Ge6O [P-31m]
functional: LDA
remark: doubtful
density of electronic states g(E) within roughly 0.2 eV on either side of the Fermi level: 0.450 states/eV per atom

Ca2Mo2NO5 [No. 123], in the unit cell of Sr2Mo2NO5
functional: vdW-DF3-opt1
density of electronic states g(E) within roughly 0.2 eV on either side of the Fermi level: 0.250 states/eV per atom

MnCo3 intermetallic [No. 194]
functional: r²SCAN
density of electronic states g(E) within roughly 0.2 eV on either side of the Fermi level: 0.866 states/eV per atom
spin polarisation in the vicinity of the Fermi level: -66.28 %
highest spin magnetic moment among all atomic sites: 3.475 μB
measured: Co0.75Mn0.25 (alloy, Fm-3m): ordered moment = 0.6 μB (for Co, average moment)

magnesium tin antimonide (MgSn2Sb2) [No. 166], in the unit cell of MgSn2As2
functional: HSE06
density of electronic states g(E) within roughly 0.2 eV on either side of the Fermi level: 0.241 states/eV per atom

nickeline (NiAs)
functional: LDA
density of electronic states g(E) within roughly 0.2 eV on either side of the Fermi level: 0.569 states/eV per atom
Fermi velocity averaged over the Fermi surface: 5.373 10⁵ m/s

PdPt2PTe [P21/m]
functional: SCAN
density of electronic states g(E) within roughly 0.2 eV on either side of the Fermi level: 0.410 states/eV per atom

Zr2CdAl intermetallic [No. 123], in the unit cell of Zr2ZnAl
functional: r²SCAN
density of electronic states g(E) within roughly 0.2 eV on either side of the Fermi level: 0.791 states/eV per atom
Fermi velocity averaged over the Fermi surface: 3.541 10⁵ m/s
arithmetic mean of the Voigt and Reuss shear moduli: 49.97 GPa
VRH Young's modulus: 133.7 GPa
C11: 158.4 GPa
C12: 118.4 GPa

neodymium iridium antimonide (NdIrSb) [No. 109]
functional: PBEsol+SOC
density of electronic states g(E) within roughly 0.2 eV on either side of the Fermi level: 2.120 states/eV per atom
highest spin magnetic moment among all atomic sites: 2.960 μB
maximum magnitude of the site-projected orbital moment: 1.883 μB

HfTa2Fe3 intermetallic [No. 123], in the unit cell of NbTa2Fe3
functional: HSE06
density of electronic states g(E) within roughly 0.2 eV on either side of the Fermi level: 0.499 states/eV per atom
spin polarisation in the vicinity of the Fermi level: 6.69 %
highest spin magnetic moment among all atomic sites: 2.621 μB

lithium manganese arsenide (LiMnAs) [No. 129]
functional: LDA
remark: not the ground state
density of electronic states g(E) within roughly 0.2 eV on either side of the Fermi level: 0.580 states/eV per atom
spin polarisation in the vicinity of the Fermi level: -29.47 %
highest spin magnetic moment among all atomic sites: 1.520 μB
magneto-crystalline anisotropy energy per atom (positive values indicate an easy axis): 0.069 meV per atom
MAE density (easy axis if positive): 0.736 MJ/m³
μ_orb of the most magnetic element: 0.049 μB
measured: LiMnAs (tetragonal, antiferromagnetic, P4/nmm): ordered moment = 3.72 μB (for Mn, 1.6 K, neutron powder diffraction)

Au2GeSe3 [No. 44]
functional: rSCAN
density of electronic states g(E) within roughly 0.2 eV on either side of the Fermi level: 0.261 states/eV per atom

TaNbCN [No. 166], +3.6% uniaxial deformation along [0001]
functional: AM05
density of electronic states g(E) within roughly 0.2 eV on either side of the Fermi level: 0.287 states/eV per atom

titanium selenide (TiSe2) [No. 186], 2 GPa
functional: rev-vdW-DF2
remark: doubtful: the average over energy may be far from the value at the Fermi level itself, and can even change the other way
density of electronic states g(E) within roughly 0.2 eV on either side of the Fermi level: 0.357 states/eV per atom

UFe4Si4 [I4/m]
functional: PBEsol+SOC
remark: not the ground state; doubtful
density of electronic states g(E) within roughly 0.2 eV on either side of the Fermi level: 1.277 states/eV per atom
highest spin magnetic moment among all atomic sites: 0.920 μB
maximum magnitude of the site-projected orbital moment: 0.672 μB

MgZnSnAl2 [I4mm]
functional: HSEsol
density of electronic states g(E) within roughly 0.2 eV on either side of the Fermi level: 0.313 states/eV per atom

BiGe6As [No. 160]
functional: PBEsol
remark: doubtful
density of electronic states g(E) within roughly 0.2 eV on either side of the Fermi level: 0.492 states/eV per atom

hafnium titanium bismuth antimonide (Hf2Ti2BiSb) [No. 107]
functional: PBEsol
density of electronic states g(E) within roughly 0.2 eV on either side of the Fermi level: 0.610 states/eV per atom

Nb8Cu intermetallic [No. 139]
functional: LDA
density of electronic states g(E) within roughly 0.2 eV on either side of the Fermi level: 1.051 states/eV per atom

CaAg2GeO4 [I222]
functional: PBEsol
density of electronic states g(E) within roughly 0.2 eV on either side of the Fermi level: 0.075 states/eV per atom

gold tin phosphide (AuSnP) [No. 5], in the unit cell of AuSnAs
functional: WC
density of electronic states g(E) within roughly 0.2 eV on either side of the Fermi level: 0.125 states/eV per atom

TaCu2 intermetallic [No. 139]
functional: optB88-vdW
density of electronic states g(E) within roughly 0.2 eV on either side of the Fermi level: 0.802 states/eV per atom
Fermi velocity averaged over the Fermi surface: 5.346 10⁵ m/s

PtAg intermetallic [No. 166], biaxial ε∥ = +1%, (0001) plane
functional: LDA
density of electronic states g(E) within roughly 0.2 eV on either side of the Fermi level: 0.783 states/eV per atom
Fermi velocity averaged over the Fermi surface: 4.673 10⁵ m/s

hafnium germanide (Hf3Ge2) [No. 127]
functional: r2SCAN+rVV10
density of electronic states g(E) within roughly 0.2 eV on either side of the Fermi level: 0.608 states/eV per atom

barium lutetium ruthenium oxide (Ba2LuRuO6) [No. 123]
functional: r²SCAN
density of electronic states g(E) within roughly 0.2 eV on either side of the Fermi level: 0.220 states/eV per atom
highest spin magnetic moment among all atomic sites: 1.937 μB
measured: Ba2LuRuO6 (Fm-3m): ordered moment = 2.06 μB (powder, for Ru, neutron diffraction)